Calculated properties

At the optB88-vdW level, Ge5Si (Imm2) (-0.5% biaxial strain in the (001) plane) shows a calculated band-gap energy of 0.00 eV.

At the LDA level, hcp Mn (P63/mmc, hexagonal) (at p = 6 GPa) shows a calculated band-gap energy of 0.00 eV. When Mn (β, P4132) at ambient pressure is measured, the band gap is 0 eV (metallic, no gap).

According to vdW-DF-cx, NbGeCSi (P3m1, trigonal) (same cell size and shape as TiGeCSi) has a calculated band-gap energy of 0.00 eV.

According to PBE+SOC, rutile GeO2 (P42/mnm, tetragonal) has a calculated band-gap energy of 1.62 eV. In experiments on it, the band gap is 4.68 eV (rutile).

According to r2SCAN, HfZr3S8 (I-42m, tetragonal) has a calculated band-gap energy of 1.21 eV.

According to PBE0@PBE, CaO2 (I4/mmm, tetragonal) has a calculated band-gap energy of 6.02 eV.

According to HSE06, ZrTiO4 (C2/m) has a calculated band-gap energy of 4.34 eV. When ZrTiO4 (alloy, Pbcn) is measured, the band gap is 3.65 eV (diffuse reflectance at room temperature).

At the PBE level, Ti7NiSi8 (Pm) (-1.5% biaxial strain in the (001) plane) shows a calculated band-gap energy of 0.00 eV.

At the HSEsol level, AgCu2Al3O6 (C2/m, monoclinic) (under biaxial strain of -1.5% in the (001) plane) shows a calculated band-gap energy of 3.22 eV.

At the PBEsol level, Sr2BiTaO6 (Pmm2, orthorhombic) (same cell size and shape as Ba2BiTaO6) shows a calculated band-gap energy of 1.78 eV.

According to HSE06@PBE, GeSi3O8 (C2/m, monoclinic) (under biaxial strain of -1% in the (100) plane) has a calculated band-gap energy of 6.13 eV.

According to PBE+D3, wurtzite AlSb (P63mc) (+2.25% biaxial strain in the (0001) plane, other dimensions held) has a calculated band-gap energy of 0.79 eV. In the lab, unstrained AlSb (phase not stated) shows a band gap of 1.6 eV (indirect, conduction minimum near X).

At the PBEsol level, MgSnO2 (P3m1, trigonal) (same cell size and shape as MgZnO2) (remark: doubtful: the gap is so narrow that the bands may be crossed or inverted) shows a calculated band-gap energy of 0.04 eV.

At the LAK level, HfTaSi2 (R-3m) shows a calculated band-gap energy of 0.00 eV.

According to PBE, CuFeP (P-62m, hexagonal) (at p = 6 GPa) has a calculated band-gap energy of 0.00 eV.

At the PBEsol level, Mn4N (Pm-3m, cubic) (under biaxial strain of +1.2% in the (111) plane) shows a calculated band-gap energy of 0.00 eV.